Simulation summary

compound & space group & case & method & result & measured \\
\hline
CoAsO$_{4}$ & C2/m, No. 12 & - & HISS & theoretical E$_{g}$^dir 5.558 eV & - \\
ordered Mg$_{0.75}$Zn$_{0.25}$O & Pm-3m, No. 221 & ε = -4.5% along [111], all other strain components zero & mTASK & theoretical E$_{g}$^dir 5.621 eV & - \\
BaMgNF & P4/nmm, No. 129 & - & rev-vdW-DF2 & theoretical E$_{g}$^dir 2.065 eV & - \\
BeSe & P42/mnm & -1% uniaxial strain along [001] & SCAN & theoretical E$_{g}$^dir 3.943 eV & unstrained BeSe (zincblende, F-43m): smallest direct gap 5.5 eV (direct gap at zone centre) \\
ordered Ga$_{0.4}$Al$_{0.6}$N & I4/mmm, No. 139 & at p = 8 GPa & PBE0 & theoretical E$_{g}$^dir 5.324 eV & Ga0.4Al0.6N (alloy, wurtzite, P63mc): band gap 4.72 eV (film, 295 K, optical transmission) \\
Mg$_{2}$Pb$_{3}$S$_{3}$Se$_{2}$ & R-3m, No. 166 & (10-10) in-plane biaxial strain of -2% & MGGAC & theoretical E$_{g}$^dir 1.405 eV & - \\
chalcopyrite MgSiP2 & I-42d & +1% uniaxial strain along [110] & PBEsol & theoretical E$_{g}$^dir 1.099 eV & unstrained MgSiP2 (I-42d): band gap 2.2 eV \\
Cd$_{3}$Te$_{2}$Cl$_{2}$ & I2$_{1}$3, No. 199 & - & PBE0-1/3+SOC & theoretical E$_{g}$^dir 3.514 eV; G$_{VRH}$ 7.27 GPa; Young's modulus (Voigt–Reuss–Hill average) 19.09 GPa; C$_{11}$ 21.99 GPa; C$_{12}$ 14.55 GPa; C$_{44}$ 11.35 GPa & - \\